First-principles data

formula; space group; case; method; result; measured
Se (elemental selenium); C2221; -3% uniaxial strain along [010], other dimensions held; HSE12; "calculated smallest valence-to-conduction band gap at the same k-point 2.265 eV; directional harmonic mean hole mass ⟨1/m_h*⟩⁻¹ 0.805 mₑ"; "unstrained Se (P3221): smallest direct gap 1.95 eV (at an unstated temperature); unstrained Se (trigonal, P3121): hole mass 1.4 m_e (density-of-states)"
Cd2SeTe; P-4m2; -; HSE06@PBE; calculated smallest valence-to-conduction band gap at the same k-point 1.212 eV; -